Q: What does SevenNet-l3i5 (machine-learned potential) give for SrAl2SnO6 (space group P4/mmm)?
A: The lowest optical phonon at the zone centre (negative if imaginary) is -229.4 cm⁻¹.

Task: estimate the PBE result for ZnSn2GeO4 (space group Cm) (biaxial ε_∥ = +1.2%, (100) plane).
Answer: energy relative to the unstrained cell 1.502 meV/atom and mean in-plane stress, positive in tension 1.350 GPa

Task: estimate the PBEsol result for η-Hf3N2 (space group R-3m) (+1% biaxial strain in the (0001) plane).
Answer: density of states within about 0.2 eV of the Fermi level 0.333 states/eV per atom, energy relative to the unstrained cell 3.666 meV/atom and mean in-plane stress, positive in tension 4.262 GPa

Task: estimate the PBE result for B2 TaRu (space group Pm-3m).
Answer: density of states within about 0.2 eV of the Fermi level 1.548 states/eV per atom and mean Fermi velocity 3.026 10⁵ m/s

Task: estimate the PET-MAD-S 1.6 (machine-learned potential) result for tetragonal WSi2 (space group I4/mmm) (-2.4% biaxial strain in the (001) plane) (remark: without LO-TO splitting).
Answer: highest zone-center phonon 460 cm-1
When WSi2 (I4/mmm) is measured, the highest zone-centre phonon is 450 cm⁻¹ (film, Raman scattering).

Task: estimate the PBE result for CoCu2Al2 (space group Imm2).
Answer: density 6.269 g/cm³, mean distance to the nearest neighbour 2.478 Å, lattice constant a 2.797 Å, lattice constant b 3.454 Å, lattice constant c 13.16 Å and mean distance from the Cu site to its 12 nearest neighbours 2.628 Å

Q: What does PBE0@PBE give for a sheet of MoSSe?
A: The theoretical band gap is 2.93 eV.

Task: estimate the PBE result for BaTiSe2H2 (space group Pmm2).
Answer: formation energy -0.85 eV/atom

Q: What does LDA give for MgInB2C2 (space group Pmm2)?
A: The volume is 11.5 Å³/atom.

Task: estimate the MACE-MPA-0+D3(BJ) (machine-learned potential) result for Mg2TiGeO6 (space group R3) (biaxial ε_∥ = +3.6%, (0001) plane).
Answer: energy relative to the unstrained cell 31.83 meV/atom and mean in-plane stress, positive in tension 13.48 GPa

Q: What does r2SCAN give for KV4Co3O12 (space group R-3)?
A: The magnetic moment is 0.60 μB/atom.

Task: estimate the PBEsol result for Ta4Co7Cu (space group C2/m) (-1% biaxial strain in the (100) plane).
Answer: theoretical band gap 0.00 eV